{"formula": "zinc nitride (ZnN2)", "sg": "C2/m, #12", "xc": "HSE", "calculated E_gap [eV]": 0.0}
{"formula": "C8H6O4S2W", "sg": "P-1, #2", "xc": "HSE06+D3", "calculated E_gap [eV]": 2.7}
{"formula": "C6H14Cl4CoP2", "sg": "P21/c", "xc": "B1WC", "calculated E_gap [eV]": 3.8}
{"formula": "Pb5SSe4", "sg": "C2/m, #12", "case": "+2% biaxial strain in the (001) plane", "xc": "r²SCAN", "calculated E_gap [eV]": 0.5}
{"formula": "CSe2", "sg": "P42/mnm, #136", "xc": "evGW@r²SCAN", "calculated E_gap [eV]": 4.8}
{"formula": "CBrN", "sg": "Pmmn, #59", "case": "-1.6% biaxial strain in the (010) plane", "xc": "DD-r²SCANH", "calculated E_gap [eV]": 8.6}
{"formula": "silver aluminum sulfide (AgAlS2)", "sg": "P3m1, #156", "case": "-1% uniaxial strain along [11-20]", "xc": "HSE", "calculated E_gap [eV]": 2.8, "experiment": "unstrained AgAlS2 (chalcopyrite, I-42d): band gap = 3.13 eV"}
{"formula": "magnesium indium tin phosphide (MgInSnP)", "sg": "P4mm, #99", "xc": "HSE", "calculated E_gap [eV]": 0.0}
{"formula": "barium tin oxide (BaSnO3)", "sg": "R-3, #148", "xc": "DD-RSH-CAM", "calculated E_gap [eV]": 5.7, "experiment": "BaSnO3 (perovskite, Pm-3m): band gap = 3.1 eV"}
{"formula": "GeSc4Se7", "sg": "P-3m1, #164", "case": "+1.5% uniaxial strain along [11-20]", "xc": "M08-HX", "calculated E_gap [eV]": 3.6}
{"formula": "rubidium potassium cadmium phosphide (Rb2K2CdP2)", "sg": "R-3m, #166", "xc": "HSE", "calculated E_gap [eV]": 1.4}
{"formula": "Ti4CoHg3", "sg": "P4/mmm", "xc": "LDA", "calculated E_gap [eV]": 0.0}
{"formula": "A15 AuZr3", "case": "-1% biaxial strain in the (110) plane", "xc": "r²SCAN", "calculated E_gap [eV]": 0.0, "experiment": "unstrained AuZr3 (Pm-3n): band gap = 0 eV (a metal, no gap)"}
{"formula": "BiRh4P3S4", "sg": "R3, #146", "case": "P1 order with 50% unlike pairs", "xc": "GGA-PBEsol", "calculated E_gap [eV]": 1.0}
{"formula": "Co3Au3Sn2 intermetallic", "sg": "Pm, #6", "case": "-2% uniaxial strain along [010]", "xc": "HSE12s", "calculated E_gap [eV]": 0.0}
{"formula": "Pt5Cu intermetallic", "sg": "Cmmm, #65", "xc": "HSE", "calculated E_gap [eV]": 0.0}